Calculated properties

| formula | space group | system | theory | remark | result | measured |
|---|---|---|---|---|---|---|
| RbMgAgTe₂ | I4̄m2 | - | GGA-PBEsol | - | formation energy from the elements -0.75 eV atom⁻¹ | - |
| rock-salt titanium(III) nitride | - | +2.4% biaxial strain in the (111) plane | HISS | - | density of states within about 0.2 eV of the Fermi energy 0.319 states/eV per atom; Fermi velocity averaged over the Fermi surface 9.252 10⁵ m/s; energy relative to the unstrained structure 21.69 meV/atom; average in-plane normal stress (+ tensile, − compressive) 15.04 GPa | - |
| Mn3Ge | Fm-3m | - | r²SCAN | without LO-TO splitting | highest-frequency Γ mode without LO–TO splitting 234 1/cm | - |
| Hf₃WN₄ | Cmmm | - | r²SCAN | - | ρ_calc 14.36 g/cm^3; ⟨dNN⟩ 2.220 Å; lattice parameter a 6.294 Å; unit cell dimension b 8.952 Å; c-axis length 3.183 Å; mean W-site bond distance (CN = 6) 2.266 Å | - |
| beta-Ga2O3 | C2/m | +1% biaxial strain in the (001) plane | SevenNet-l3i5 (machine-learned potential) | - | energy relative to the unstrained structure 2.165 meV/atom; average in-plane normal stress (+ tensile, − compressive) 3.141 GPa | - |
| CaB2HfO6 | R-3c | - | HSE | - | formation energy from the elements -3.07 eV atom⁻¹ | - |
| Hf6Nb2WIn3 | Cmmm | - | r²SCAN | - | lowest q = 0 optical phonon frequency ν_opt (minus sign if imaginary) 58.86 1/cm | - |
| LaYTl₂TeS₃ | Pm | - | GGA-PBEsol | - | relative permittivity εr (electronic contribution, averaged over directions) 8.235; orientationally averaged refractive index in the long-wavelength limit 2.870 | - |
| AuAg₃ | I4/mmm | -2% biaxial strain in the (001) plane | MACE-MPA-0 (machine-learned potential) | - | energy relative to the unstrained structure 3.745 meV/atom; average in-plane normal stress (+ tensile, − compressive) -1.789 GPa | - |
| Co2C | Pnnm | -0.75% biaxial strain in the (001) plane | HSE | - | lowest q = 0 optical phonon frequency ν_opt (minus sign if imaginary) 148.8 1/cm | - |
| CdSnGeZnO₄ | Pm | +4.5% shear strain between [010] and [001] | GGA-PBEsol | doubtful | static dielectric constant κ 22.6 | - |
| Sc₂PtAg | P4/mmm | - | PBEsol+SOC | doubtful | density of states within about 0.2 eV of the Fermi energy 0.704 states/eV per atom | - |
| Cs₂RbBi₃Te₂SSe₃ | P1 | - | DD-RSH-CAM | - | theoretical Eg 1.68 eV | - |
| HgZn₄SSe₄ | R3m | - | GGA-PBEsol | - | bulk modulus 63 GPa | - |
| Sr₃BN₃ | P4/mmm | - | GGA-PBEsol | - | elastic stiffness constant C33 136.2 GPa; elastic stiffness constant C44 3.32 GPa; Poisson's ratio (Voigt–Reuss–Hill average) 0.377 | - |
| InGa₂AlSb₂As₂ | Cm | - | SevenNet-0 (machine-learned potential) | - | V/N 28.2 Å^3/atom | - |
| HfRhBi | F4̄3m | on the lattice of HfRhSb | DFT-LDA | doubtful | relative permittivity εr (electronic contribution, averaged over directions) 17.58; orientationally averaged refractive index in the long-wavelength limit 4.193 | - |
| ZrSn₃SSe₇ | P3m1 | - | rVV10 | - | elastic stiffness constant C33 35.14 GPa; elastic stiffness constant C44 8.97 GPa; Poisson's ratio (Voigt–Reuss–Hill average) 0.276 | - |
| Ca₂PdH₄ | I4/mmm | - | GGA-PBEsol | - | V/N 11.9 Å^3/atom | - |
| Nb₃Mo₃Al₂C₄ | P3m1 | - | GGA-PBEsol | - | lowest q = 0 optical phonon frequency ν_opt (minus sign if imaginary) 59.48 1/cm | - |
| KNaCa₂Br₆ | R3 | on the lattice of KNaSr2Br6 | r²SCAN | - | lowest q = 0 optical phonon frequency ν_opt (minus sign if imaginary) 40.64 1/cm | - |
| CdRuPdIn | F4̄3m | - | TASK | - | density of states within about 0.2 eV of the Fermi energy 0.407 states/eV per atom; Fermi velocity averaged over the Fermi surface 5.465 10⁵ m/s | - |
| SrZn₃Al | I4mm | - | DFT-LDA | - | density of states within about 0.2 eV of the Fermi energy 0.477 states/eV per atom | - |
| BaCoNiAs₂ | I4̄m2 | on the lattice of BaCoNiP2 | HSE | - | net magnetic moment μ 0.41 Bohr magnetons per atom | - |
| PbSnS₂ | Pmc2₁ | - | rev-vdW-DF2 | - | V/N 26.8 Å^3/atom | - |
| LiCuGa₂Se₂S₂ | C2 | -2.4% biaxial strain in the (010) plane | HSE | - | theoretical minimum direct band gap 2.523 eV; energy relative to the unstrained structure 5.502 meV/atom; average in-plane normal stress (+ tensile, − compressive) -1.808 GPa | - |
| scandium orthoniobate | C2/c | - | r²SCAN | doubtful | harmonic average of the effective mass of holes over crystal directions 2.541 mₑ | - |
| Hf2ZrCN2 | P3m1 | -1.5% uniaxial strain along [11-20] | HSE12s | - | V/N 11.9 Å^3/atom | - |
| CsVI₆ | C2/m | - | optB88-vdW | - | density of states within about 0.2 eV of the Fermi energy 0.866 states/eV per atom; spin polarization near EF 54.94 %; highest spin moment of any atom 1.263 Bohr magnetons | - |
| KMgPCl₆ | P312 | - | B3PW91 | - | theoretical Eg 4.50 eV | - |
| Ba₃In₂O₅Se | P4/mmm | - | HSE | - | formation energy from the elements -2.14 eV atom⁻¹ | - |
| iron monoxide | Cmcm | - | DFT-LDA | - | density of states within about 0.4 eV of the Fermi energy 0.827 states/eV per atom; highest spin moment of any atom 3.222 Bohr magnetons | FeO (Fm-3m): ordered moment 4.03 μB (for Fe, for the composition Fe₀.₉₉O, at 8 K, by neutron diffraction, on a powder) |